Calculations on BiEuPt in Pnma, No. 62 with DFT-PBE yield an atomic volume of 25.4 Å³ per atom.

With DFT-r2SCAN, we obtain for CoH4MgNa in I4mm, No. 107 an atomic volume of 9.2 Å³ per atom.

With DFT-PBE, we obtain for C2UW in Pnma, No. 62 an atomic volume of 12.6 Å³ per atom.

With r2SCANh, we obtain for AgClCoSe in I212121, No. 24 an atomic volume of 24.7 Å³ per atom.

Calculations on NSeU in P4/nmm, No. 129 with DFT-r2SCAN yield an atomic volume of 17.4 Å³ per atom.

With DFT-PBE, we obtain for CaMoN4Si in I-4, No. 82 an atomic volume of 15.4 Å³ per atom.

Calculations on CsLiTe in P4/nmm, No. 129 with r2SCANh yield an atomic volume of 35.4 Å³ per atom.

Calculations on S4SiZn2 in I-4, No. 82 with r2SCANh yield an atomic volume of 20.0 Å³ per atom.

Calculations on Cr5F13 in C2/m, No. 12 with r2SCAN+U yield an atomic volume of 12.6 Å³ per atom.

Calculations on LaLiS4Si in Ama2, No. 40 with DFT-PBE yield an atomic volume of 22.2 Å³ per atom.

With DFT-r2SCAN, we obtain for Be2GdNi3 in P6/mmm, No. 191 an atomic volume of 12.3 Å³ per atom.

With DFT-r2SCAN, we obtain for CLaMn in P42/nnm, No. 134 an atomic volume of 19.2 Å³ per atom.

Calculations on lithium cesium sulfate in P63, No. 173 with r2SCAN0 yield an atomic volume of 16.1 Å³ per atom. In the lab, CsLiSO4 (Pnma) shows a volume of 16.25 Å³/atom (diffraction).

Calculations on brezinaite (Cr3S4) in C2/m with DFT-r2SCAN yield an atomic volume of 17.3 Å³ per atom. As measured, it has a volume of 15.71 Å³/atom (diffraction).

Calculations on LiGd6ZnAl2 in Cmm2 with DFT-PBE yield an atomic volume of 26.7 Å³ per atom.

With r2SCAN+rVV10, we obtain for KNaPdS2 in Pmmn, No. 59 an atomic volume of 21.4 Å³ per atom.

Calculations on Ag3Pd2Mo2Cl13 in P-1 with r2SCAN+U+rVV10 yield an atomic volume of 23.2 Å³ per atom.

With DFT-r2SCAN, we obtain for BMoO4Pb in Pmc21, No. 26 an atomic volume of 13.1 Å³ per atom.

With DFT-PBE, we obtain for cesium tellurite in P-3, No. 147 an atomic volume of 28.1 Å³ per atom.

Calculations on CuMn2Te3Tl in Cmme, No. 67 with r2SCAN+rVV10 yield an atomic volume of 27.4 Å³ per atom.

With r2SCAN+rVV10, we obtain for BeK4P2 in R-3m, No. 166 an atomic volume of 31.6 Å³ per atom. Experiment gives it a volume of 32.36 Å³/atom (diffraction).

With DFT-PBE, we obtain for PaPtSi in P-6m2, No. 187 an atomic volume of 19.6 Å³ per atom.

With r2SCAN+U, we obtain for CsF8Ni2 in P2/m, No. 10 an atomic volume of 16.2 Å³ per atom.

With r2SCAN+U, we obtain for trivanadium pentoxide in Cmc21, No. 36 an atomic volume of 11.2 Å³ per atom. In experiments on V3O5 (C2/c), the volume is 10.17 Å³/atom (diffraction).